| Crystal | Space group | Case | Method | Remark | Result | experiment |
|---|---|---|---|---|---|---|
| rhombohedral Bi | R-3m | (11-20) surface, 9.1 Å film | AM05 | - | calculated energy gap 0.0 eV | bulk Bi (R-3m): smallest direct gap 0.01 eV (0 K, L-point gap of a semimetal, indirect band overlap) |
| Fe3Ni2 (100) | C2/m, #12 | slab thickness = 11.3 Å | PBEsol | - | magnetic moment per atom 1.8 μB per atom | - |
| RuO2 (ruthenium dioxide) | - | slab cut parallel to the (100) plane, about 11 Å thick, with sulfur in place of the outermost oxygen | PBE | - | E_vac − E_F 5.4 eV | - |
| MgCoF4 (010) | Cmmm, #65 | slab thickness = 6.6 Å | PBE | - | electron affinity (EA) 4.8 eV | - |
| GeBi2Te4 | R3m, #160 | two-dimensional structure, 1L | PET-OMat-S (machine-learned potential) | doubtful: it includes the strain energy of another functional's geometry | formation energy -0.2 eV atom⁻¹ | - |
| Nb2O5 | Pmmn | (010) surface, 12.9 Å film | PBEsol | - | calculated energy gap 1.2 eV | bulk Nb2O5 (phase not stated): band gap 3.4 eV (approximate) |
| ordered ZnSe0.5Te0.5 (11-20) | P3m1, #156 | slab thickness = 4.1 Å | LDA | doubtful: it includes the strain energy of another functional's geometry | surface energy per unit area 0.4 J/m² | - |
| ilmenite-type potassium metaantimonate | - | - | RPBE | - | formation energy -1.4 eV atom⁻¹ | - |
| Cd3Zn2Se4Te (010) | Cm, #8 | slab thickness = 4.3 Å | PBE | - | average nearest-neighbor distance 2.512 Å; slab thickness between the outermost nuclei 3.261 Å; minimum atomic pair distance r_min 2.400 Å | - |
| spinel zirconium(IV) nitride | - | - | PET-OMat-S (machine-learned potential) | - | volume per atom 14 Å^3/atom | Zr3N4 (I-43d): volume 10.94 Å³/atom (diffraction) |
| Cs2SiSe4 | P-1, #2 | aluminum at the silicon position, 1 of 4 replaced | PBEsol | - | calculated largest energy gap near the Fermi level 1.621 eV; calculated electronic gap between occupied and empty levels 0.000 eV | - |
| MgV2O6 (magnesium metavanadate) | C2/m, #12 | nitrogen at the oxygen position (3-fold site), doped with 16.7% nitrogen | PBEsol | - | net spin magnetization integrated over the cell 1 μB; largest on-site spin moment 0.535 μB | - |
| alpha-MoSi2 | I4/mmm | (110) surface, 9.0 Å film | PBE | doubtful: it includes the strain energy of another functional's geometry | surface energy per unit area 2.1 J/m² | - |
| HfTi2N3 | I4/mmm, #139 | - | PBE | - | volume per atom 10 Å^3/atom | - |
| Rb2Au2I3Cl3 | P1 | - | PET-OMat-S+D3(BJ) (machine-learned potential) | - | Voigt–Reuss–Hill shear modulus 3.28 GPa; Young's modulus E in the Hill approximation 8.91 GPa; highest Γ-point phonon frequency of the simulation cell 319.3 cm⁻¹; excess enthalpy over a mechanical mixture of C2/m RbAuI3 and C2/m RbAuCl3 5.881 meV atom⁻¹; VRH Poisson's ratio 0.360; polycrystalline P-wave velocity 1.726 km/s | - |
| lonsdaleite germanium | - | - | r²SCAN | doubtful: the gap is so narrow that the bands may be crossed or inverted | calculated lowest direct band-gap energy E_dir 0.071 eV | - |
| GeSi2N4 (010) | P21/m, #11 | slab thickness = 7.5 Å | HSE06@PBE | - | ionization energy 6.7 eV | - |
| NaFeAs (sodium iron arsenide) | P4/nmm, #129 | - | PBE | - | density of states within about 0.2 eV of the Fermi energy 0.506 states/eV per atom | - |
| Hf2Ge | I4/mcm, #140 | - | PBEsol | - | density of states within about 0.4 eV of the Fermi energy 0.406 states/eV per atom | - |
| Cu2InScO4 | P2/m, #10 | silicon at the indium position, 1 of 4 replaced | PBEsol | - | substitutional energy -1.4 eV | - |
| β-lithium aluminate | - | - | MS2 | - | calculated largest energy gap near the Fermi level 5.396 eV; calculated electronic gap between occupied and empty levels 5.396 eV | - |
| PAsO4 | Pnma, #62 | - | r2SCAN+D3(BJ) | - | a 8.299 Å; b-axis length 5.035 Å; c-axis length 7.115 Å; crystallographic density D_x 3.796 g cm⁻³; average nearest-neighbor distance 1.576 Å; average layer-to-layer distance 4.149 Å | a = 8.431, b = 5.023, c = 7.204 Å (diffraction, on the paper's own axes) |
| ZnGeN2 (zinc germanium nitride) | R3m, #160 | (11-20) slab, slab thickness = 6.4 Å | BLYP | - | ionization energy 5.4 eV | - |
| Sb3InGa2Se6Te3 | - | two-dimensional structure | PBEsol | - | formation energy -0.3 eV atom⁻¹ | - |
| La2C3 (lanthanum sesquicarbide) | I-43d, #220 | neutral missing lanthanum atom, 40-atom supercell | r2SCAN+D3(BJ) | - | density of states within about 0.4 eV of the Fermi energy 0.457 states/eV per atom | - |
| chalcopyrite cadmium germanium phosphide | I-42d, #122 | - | PBE0 | - | calculated energy gap 2.3 eV | band gap 1.8 eV (chalcopyrite, 298 K) |
| Zr5Al2C3 | C2/m, #12 | - | PBEsol | - | density of states within about 0.4 eV of the Fermi energy 0.353 states/eV per atom | - |
| fcc palladium | - | neutral hydrogen interstitial, 27-atom supercell | PBE | doubtful | density of states within about 0.4 eV of the Fermi energy 1.473 states/eV per atom | - |
| ordered Zr0.5Ti0.5Si (100) | Pmn21, #31 | slab thickness = 3.7 Å | PBEsol | - | density of states within about 0.2 eV of the Fermi energy 0.748 states/eV per atom | - |
| ScZn2 | I41/amd, #141 | - | PET-OMat-S (machine-learned potential) | - | lowest q = 0 optical phonon frequency ν_opt (minus sign if imaginary) 63.87 cm⁻¹ | - |
| ordered Sn0.2Si0.8 | C2, #5 | - | PBEsol | - | volume per atom 22 Å^3/atom | - |
| Fe2Pt8Co5Ni | I-42m | - | SevenNet-l3i5 (machine-learned potential) | - | formation energy -0.1 eV atom⁻¹ | - |